- YIn<sub>3</sub>AlN<sub>5</sub> in No. 44: PBEsol hole conductivity effective mass (directional harmonic mean) 0.614 m₀, Voigt–Reuss–Hill shear modulus 46.38 GPa, E<sub>VRH</sub> 125.3 GPa, VRH Poisson's ratio 0.351, speed of sound (longitudinal, polycrystalline) 5.823 km s⁻¹
- In<sub>2</sub>BP<sub>2</sub>As in No. 119: PET-OMat-S (machine-learned potential) enthalpy of formation 0.09 eV/atom
- LiFeBr<sub>2</sub>I<sub>2</sub> in No. 5, -1.5% biaxial strain in the (001) plane: HSEsol magnetization M 0.00 μ_B/atom
- V<sub>2</sub>MnSn<sub>5</sub>Si in No. 5, +1.2% biaxial strain in the (001) plane: r2SCAN density of states N(E) averaged over approximately E<sub>F</sub> ± 0.2 eV 0.585 states/eV per atom, degree of spin polarisation around E<sub>F</sub> 4.91 %, maximum local spin moment 3.634 μB, strain energy 0.180 meV/atom, average in-plane stress (σ<sub>xx</sub> + σ<sub>yy</sub>)/2 (tensile > 0) 0.493 GPa
- ferroelectric LiNbO<sub>3</sub> in No. 161, +6.75% shear strain between [0001] and [11-20]: PBEsol strain energy 9.397 meV/atom, shear stress 4.372 GPa
- C<sub>4</sub>H<sub>6</sub>N<sub>6</sub>O<sub>3</sub> in No. 15, +1.2% biaxial strain in the (001) plane: r²SCAN+D3(BJ) average volume per atom 9.5 Å³ per atom [experimental value: unstrained C4H6N6O3 (C2/c): volume 9.76 Å³/atom (100 K, diffraction)]
- LaFCl<sub>2</sub> in No. 160, +0.5% uniaxial strain along [1-100]: r²SCAN+D3(BJ) average volume per atom 23.8 Å³ per atom
- C<sub>6</sub>H<sub>6</sub>IN in No. 11: r²SCAN+D3(BJ) hole conductivity effective mass (directional harmonic mean) 3.539 m₀
- Zr<sub>4</sub>AuIn<sub>3</sub> in No. 123: HSE06 enthalpy of formation -0.44 eV/atom
- CrP in No. 109: PBEsol average volume per atom 11.9 Å³ per atom [experimental value: CrP (Pnma): volume 12.47 Å³/atom (diffraction)]
- Nb<sub>4</sub>MnRu in No. 59: r2SCAN density of states N(E) averaged over approximately E<sub>F</sub> ± 0.4 eV 0.630 states/eV per atom
- BaMgBiTaO<sub>6</sub> in No. 216: MACE-MPA-0 (machine-learned potential) average volume per atom 13.5 Å³ per atom
- TaCu<sub>3</sub> in No. 194: SevenNet-0 (machine-learned potential) lowest zone-centre optic mode frequency (negative when imaginary) 42.46 1/cm
- RuGaCl<sub>6</sub> in No. 148: LDA magnetization M 0.03 μ_B/atom
- orthorhombic CaVO<sub>3</sub>, at 2 GPa: PBEsol+DMFT largest long-lived d-shell local moment in the paramagnetic state 0.451 μB, highest instantaneous on-site magnetic moment of the d electrons 1.576 μB, quasi-particle mass in units of the bare band mass 1.706
- NaMg<sub>5</sub> in No. 191: vdW-DF3-opt2 K<sub>0</sub> 25 GPa
- NiBr<sub>3</sub> in No. 167: PBEsol+DMFT largest long-lived d-shell local moment in the paramagnetic state 0.294 μB, highest instantaneous on-site magnetic moment of the d electrons 1.145 μB, quasi-particle mass in units of the bare band mass 1.342
- SbP<sub>3</sub>Se<sub>6</sub> in No. 11: HSE06+D3(BJ) calculated energy gap 0.65 eV
- CrIr<sub>3</sub> in No. 221, +0.75% uniaxial strain along [111]: r²SCAN+SOC density of states N(E) averaged over approximately E<sub>F</sub> ± 0.2 eV 0.693 states/eV per atom, maximum local spin moment 2.485 μB, largest orbital moment magnitude on any atom 0.081 μB
- BaPb<sub>2</sub>Te<sub>3</sub> in No. 164, -0.5% biaxial strain in the (0001) plane: r2SCAN calculated direct band gap 1.626 eV
- K<sub>3</sub>Mg<sub>2</sub>F<sub>7</sub> in No. 139: PBEsol onset energy of strong light absorption (abs. coeff. 10/μm) 8.060 eV, reflectivity at 589 nm 3.438 %, index of refraction at 589 nm 1.455, extinction coefficient k at 589 nm 0.000, index of refraction at 193 nm 1.580, extinction coefficient k at 193 nm 0.000
- Ti<sub>2</sub>WSn in No. 63: r2SCAN density of states N(E) averaged over approximately E<sub>F</sub> ± 0.2 eV 0.341 states/eV per atom
- CO2 in P42/mnm, at 4 GPa: rev-vdW-DF2 (remark: doubtful: two programs disagree under rev-vdW-DF2) electron effective mass m* 0.82 m₀
- Sr<sub>2</sub>Ni<sub>3</sub>O<sub>5</sub> in No. 65: PET-OMat-S (machine-learned potential) (remark: without LO-TO splitting) maximum zone-center phonon frequency (no LO-TO splitting) 603 1/cm
- LaPt<sub>2</sub>Zn<sub>2</sub> in No. 139: HSE06 K<sub>0</sub> 107 GPa
- CaMnRuSi<sub>2</sub> in No. 119, spins 120° spiral: PBEsol density of states N(E) averaged over approximately E<sub>F</sub> ± 0.4 eV 0.666 states/eV per atom, maximum local spin moment 2.141 μB, ΔE vs. the calculation with initially parallel spins 143.5 meV per Mn atom
- FeCo3Pt in P21/m, -0.75% biaxial strain in the (001) plane: EAM (force field) average volume per atom 11.7 Å³ per atom
- Mo<sub>5</sub>Pt<sub>4</sub>Mn in No. 123: MACE-MPA-0 (machine-learned potential) enthalpy of formation -0.20 eV/atom
- MgCdTe2 in Amm2, +2% uniaxial strain along [010]: r2SCAN average volume per atom 35.2 Å³ per atom
- SrAu<sub>4</sub>Sb<sub>4</sub> in No. 87: PET-OMAD-S (machine-learned potential) enthalpy of formation -0.27 eV/atom
- Mg4BC in P3m1: HSE12s density of states N(E) averaged over approximately E<sub>F</sub> ± 0.4 eV 0.259 states/eV per atom
- Ti<sub>2</sub>Cu<sub>3</sub> in No. 63, +4.5% shear strain between [001] and [100]: mBEEF density of states N(E) averaged over approximately E<sub>F</sub> ± 0.2 eV 0.559 states/eV per atom, degree of spin polarisation around E<sub>F</sub> 18.74 %, maximum local spin moment 0.601 μB